## Hf3Nb3CN5 (space group P3m1, no. 156)
PET-OMat-S (machine-learned potential) results
VRH shear modulus G: 133.0 GPa
Young's modulus E in the Hill approximation: 341.4 GPa
C11: 433.1 GPa
C12: 161.2 GPa
C13: 196.2 GPa
C33: 387.2 GPa

## InGaAlAs3 (space group P3m1, no. 156)
GGA-PBEsol results
cell volume per atom: 24.5 A^3/atom

## SrCoNO2 (space group P4/mmm)
PET-OMat-S (machine-learned potential) results
bulk modulus B0: 110 GPa

## α-cristobalite SiO2 (space group P41212)
GGA-PBE results
remark: doubtful: it includes the strain energy of another functional's geometry
ΔE relative to I-4m2: -26.15 meV/atom

## Cu (space group Fm-3m), at 10 GPa
PBE+D3(BJ) results
cell volume per atom: 10.8 A^3/atom
lab value: Cu (Fm-3m) at ambient pressure: volume = 11.81 Å³/atom (diffraction)

## α-Ta2C (space group P-3m1)
r2SCAN meta-GGA results
DOS near EF (about ±0.2 eV): 0.227 states/eV per atom
Fermi velocity averaged over the Fermi surface: 4.536 10⁵ m/s

## Hg4S2SeTe (space group P3m1, no. 156)
GGA-PBEsol results
lowest zone-center optical phonon frequency (negative if imaginary): 12.83 cm⁻¹

## IrCuAl2 (space group P4/mmm, no. 123)
GGA-PBEsol results
calculated density: 9.724 g/cm3
average nearest-neighbour interatomic distance: 2.580 angstrom
a: 4.236 angstrom
cell length c: 2.947 angstrom
mean distance between the iridium site and the 8 closest atoms: 2.580 angstrom